First-principles data

Crystal	Space group	System	Theory	Remark	Calculated least direct gap [eV]	experiment
Cr1 Cs2 O4	No. 62	-	r²SCANh	-	4.44	-
tetragonal NdVO4	-	-	DFT-HSE06	4f levels left out	4.61	band gap 3.72 eV (optical absorption)
SrBi2Nb2O9	Cmc21	-	r²SCANh	-	3.57	band gap 3.43 eV (orthorhombic)
chalcopyrite CdSiAs2	-	-	DFT-HSE06	-	1.43	band gap 1.55 eV (chalcopyrite, at Γ)
As1 Cs3	No. 185	structure from r2SCAN with the rVV10 vdW correction	r²SCAN0	-	1.46	-
rock-salt LuN	-	r2SCAN-optimized structure	LC-ωPBE	-	6.23	smallest direct gap 1.55 eV (optical absorption edge)
rock-salt HoN	-	r2SCAN-optimized structure	DD-RSH-CAM	4f levels left out	1.28	HoN (Fm-3m): smallest direct gap 1.48 eV (film, optical spectroscopy)
S3 Ti1	No. 11	-	r²SCAN0	-	1.92	band gap 1.3 eV
hexagonal Na3Sb	No. 194	structure from r2SCAN with the rVV10 vdW correction	B3LYP	-	1.49	band gap 1.1 eV (α)
Tl2S	R3	-	LAK	it relaxed far from the starting structure	1.40	band gap 1.12 eV (anti-CdI2-type superstructure, optical absorption)
cubic Cs2SnBr6	-	-	B3LYP	-	2.86	-
2H-GaS	-	structure from r2SCAN with the rVV10 vdW correction	G0W0@r²SCAN	-	3.15	smallest direct gap 2.8 eV (298 K, approximate one-photon absorption edge)
Cd1 P4	No. 14	-	DFT-HSE06	-	1.22	band gap 1.15 eV (monoclinic, polycrystal, thermal gap from electrical measurements, resistivity and Hall constant)
As1 K1 Se2	No. 9	structure from r2SCAN with the rVV10 vdW correction	G0W0@PBE	-	2.73	-
In2 Na2 S6 Si1	No. 9	-	PBE0	-	4.20	band gap 3.27 eV (monoclinic)
Cs2NaBiCl6	Fm-3m	on the r2SCAN+rVV10 structure	an optimally tuned hybrid with spin-orbit coupling	-	5.53	-
antifluorite Na2Te	-	structure from r2SCAN with the rVV10 vdW correction	an optimally tuned hybrid with spin-orbit coupling	-	3.95	-
NaCl-type KI	-	structure from r2SCAN with the rVV10 vdW correction	HISS	-	5.43	band gap 6.3 eV (rocksalt, 80 K, direct, Γ15(3/2)-Γ1 interband threshold, optical absorption)
B9 Ba1 Li1 O15	No. 167	-	DFT-HSE06	-	7.40	-
CsLu7S11	Cmce	-	B3LYP	-	3.51	-
monoclinic HfO2	P21/c	on the r2SCAN structure	G0W0@PBE	-	6.03	smallest direct gap 5.61 eV (monoclinic, powder, 300 K, diffuse reflectance)
Ca1 I2	No. 164	-	vdW-DF3-opt2	-	4.05	-
tetragonal CaWO4	-	r2SCAN-optimized structure	QSGW	-	7.73	-
K2 O5 Si2	No. 9	-	DFT-HSE06	-	6.10	-